DyRhIn5 (P4/mmm): calculated and measured properties

Lattice constant c: calculated: DFT-PBEsol 7.408 Å | experiment: 7.394 Å (single crystal, single-crystal X-ray diffraction)
Lattice constant a: calculated: DFT-PBEsol 4.584 Å | experiment: 4.591 Å (single crystal, single-crystal X-ray diffraction)